Simulation summary

crystal	symmetry	system	functional	V/N [Å3/atom]	experiment
tetragonal ReGa$_{3}$	P4$_{2}$/mnm	-	PBE	19	-
cubic perovskite lead hafnium oxide	-	starting from the Pm-3m structure	rSCAN	14	PbHfO3 (Pbam): volume 13.97 Å³/atom (diffraction)
tetragonal ordered Sn$_{1.5}$Ge$_{0.5}$C	I-4m2	-	r2SCAN	20	-
cubic indium digermanate	-	ε$_{biax}$ = +1% in the (110) plane	r2SCAN	11	unstrained In2Ge2O7 (C2/m): volume 12.54 Å³/atom (diffraction)
hexagonal Ni$_{2}$In	-	under 10 GPa	PET-MAD-S 1.6 (machine-learned potential)	13	Ni2In (P63/mmc) at ambient pressure: volume 13.56 Å³/atom (diffraction)
monoclinic ordered W$_{0.5}$Mo$_{0.5}$O$_{3}$	Pm	-1.2% [010] uniaxial strain	rVV10	13	-
orthorhombic TaNb$_{4}$CN$_{4}$	Amm2	under 8 GPa	r2SCAN	11	-
rhombohedral CuAlC$_{2}$O$_{6}$	R-3	-	r2SCAN	9	-
trigonal In$_{3}$PAsSb	P3m1	-	LDA	29	-
trigonal MnFe$_{2}$	P-3m1	ε$_{biax}$ = -4.5% in the (0001) plane	PET-OMat-S (machine-learned potential)	10	-
tetragonal InBP$_{2}$	P-4m2	-	PET-MAD-S 1.6 (machine-learned potential)	18	-
orthorhombic TiWO$_{5}$	Amm2	-	PBEsol	13	-
cubic antiperovskite Na$_{3}$OCl	-	ε$_{biax}$ = +2% in the (111) plane	LDA	17	unstrained Na3OCl (Pm-3m): volume 18.18 Å³/atom (diffraction)
tetragonal ordered Sn$_{0.5}$Ge$_{0.5}$Se	P4mm	-	rVV10	27	-
rock-salt titanium(III) nitride	-	-0.5% [001] uniaxial strain	PET-OMat-S (machine-learned potential)	10	unstrained TiN (Fm-3m): volume 9.51 Å³/atom (diffraction)
rhombohedral ordered Cd$_{0.5}$Mg$_{0.5}$CS$_{3}$	R-3	ε$_{biax}$ = +0.5% in the (0001) plane	PET-MAD-S 1.6 (machine-learned potential)	19	-